When InCrFBrCl in Pmmm, no. 47 (3 + 3 superlattice) is calculated with DFT (PBEsol), the E_f is -1.2 eV per atom.
We ran DFT (PBEsol) on Mo2RuPtSi2 in P21/c, no. 14 (2 + 2 superlattice) and found that its E_f is -0.5 eV per atom.
Experiment gives PtSi (Pnma) a formation enthalpy of -120 kJ/mol (298.15 K). We ran vdW-DF-cx on orthorhombic platinum silicide in Pnma, no. 62 (remark: doubtful: it includes the strain energy of another functional's geometry) and found that its E_f is -0.7 eV per atom.
We ran TM on Nb2Ru3Ge2 in R3m, no. 160 (remark: doubtful: it includes the strain energy of another functional's geometry) and found that its E_f is -0.4 eV per atom.
We ran mBEEF on ordered Zr0.5Ti0.5Mn2 in F-43m, no. 216 (remark: doubtful: it includes the strain energy of another functional's geometry) and found that its E_f is 0.0 eV per atom.
When ordered Mg0.25Cd0.25Zn0.25Hg0.25Se in Pmm2, no. 25 (1 + 1 superlattice) is calculated with OFR2 (remark: doubtful: it includes the strain energy of another functional's geometry), the E_f is -0.7 eV per atom.
When PdCuTe2Se2 in P2/m, no. 10 (3 + 3 superlattice) is calculated with DFT (r2SCAN), the E_f is -0.1 eV per atom.
We ran DFT (r2SCAN) on SrNiSnGe2 in I4mm, no. 107 and found that its E_f is -0.4 eV per atom.
We ran WC on LaCo in P63/mmc, no. 194 (remark: doubtful: it includes the strain energy of another functional's geometry) and found that its E_f is 0.0 eV per atom.
When Ta3Ti3Ge2 in R32, no. 155 (1 + 1 superlattice) is calculated with hybrid DFT (HSE06) (remark: doubtful: it includes the strain energy of another functional's geometry), the E_f is -0.3 eV per atom.
When Hf4C in Pm-3m, no. 221 is calculated with DFT (r2SCAN), the E_f is -0.3 eV per atom.
We ran DFT (PBEsol) on Rh5Sn in Cmmm, no. 65 and found that its E_f is -0.2 eV per atom.